Calculated properties

Calculations on Cd2SiGeP3Sb (P1) with HSE06 yield a crystallographic density Dx of 4.702 g/cc, a mean nearest-neighbour distance of 2.382 Å, a unit-cell edge length a of 5.842 Å, a b-axis lattice constant of 5.948 Å, a unit cell dimension c of 6.825 Å and a ⟨d⟩ from the Sb site to its 4 NNs of 2.670 Å. With PBEsol, we obtain for Ba3ZnSe4 (R-3c) a crystallographic density Dx of 5.258 g/cc, a mean nearest-neighbour distance of 2.828 Å, a unit-cell edge length a of 9.443 Å, a unit cell dimension c of 19.46 Å and a first-shell ⟨d⟩ at the Se site of 2.991 Å. Calculations on Fe6NiPtN2 (P4/mmm) (P4/mmm atomic arrangement with 67% mixed pairs) with r2SCAN yield a crystallographic density Dx of 9.221 g/cc and a mean nearest-neighbour distance of 2.063 Å. With r2SCAN, we obtain for TiSn2O6 (P-31c) a crystallographic density Dx of 6.179 g/cc, a mean nearest-neighbour distance of 1.991 Å, a unit-cell edge length a of 5.147 Å and a unit cell dimension c of 8.934 Å. Calculations on Sc2LiGa2 (P4/mbm) with r2SCAN yield a crystallographic density Dx of 4.081 g/cc, a mean nearest-neighbour distance of 2.708 Å, a unit-cell edge length a of 6.856 Å, a unit cell dimension c of 4.091 Å and a ⟨d⟩ from the Li site to its 4 NNs of 2.667 Å. Calculations on Sr2Ti2Bi2OF2 (I4/mmm) with r2SCAN yield a crystallographic density Dx of 6.740 g/cc, a mean nearest-neighbour distance of 2.447 Å, a unit-cell edge length a of 4.116 Å, a unit cell dimension c of 21.61 Å and a ⟨d⟩ from the Bi site to its 4 NNs of 2.947 Å. As measured, Sr2Ti2Bi2OF2 (I4/mmm) has a = 4.118 Å. With r2SCAN, we obtain for LuCoNiAs2 (P4/nmm) a crystallographic density Dx of 9.663 g/cc, a mean nearest-neighbour distance of 2.458 Å, a unit-cell edge length a of 4.051 Å, a unit cell dimension c of 9.266 Å and a ⟨d⟩ from the Lu site to its 18 NNs of 3.127 Å. With PBEsol, we obtain for L10 PtFe (P4/mmm) (remark: not the ground state) a crystallographic density Dx of 15.53 g/cc, a mean nearest-neighbour distance of 2.649 Å, a unit-cell edge length a of 2.705 Å, a unit cell dimension c of 3.666 Å and a ⟨d⟩ from the Fe site to its 12 NNs of 2.668 Å. When it is measured, a = 2.724, c = 3.72 Å (diffraction). When PtFe (tetraferroplatinum, tetragonal, P4/mmm) is measured, the density is 15.16 g/cm³. Calculations on GeNH6F (R3m) with HSE06+D3 yield a crystallographic density Dx of 1.974 g/cc, a mean nearest-neighbour distance of 1.319 Å, a unit-cell edge length a of 4.578 Å, a unit cell dimension c of 15.53 Å and a ⟨d⟩ from the Ge site to its 3 NNs of 1.510 Å. Calculations on CdB2O4 (I4/m) with HSE06 yield a crystallographic density Dx of 4.436 g/cc, a mean nearest-neighbour distance of 1.584 Å, a unit-cell edge length a of 6.051 Å, a unit cell dimension c of 4.049 Å and a ⟨d⟩ from the Cd site to its 4 NNs of 2.227 Å. Calculations on In3S4 (R-3m) with r²SCAN+rVV10 yield a crystallographic density Dx of 5.043 g/cc, a mean nearest-neighbour distance of 2.601 Å, a unit-cell edge length a of 3.845 Å, a unit cell dimension c of 36.47 Å and a ⟨d⟩ from the In site to its 6 NNs of 2.706 Å. With PBEsol, we obtain for CoIr3 (Pm-3m) a crystallographic density Dx of 20.03 g/cc, a mean nearest-neighbour distance of 2.651 Å, a unit-cell edge length a of 3.749 Å and a ⟨d⟩ from the Co site to its 12 NNs of 2.651 Å.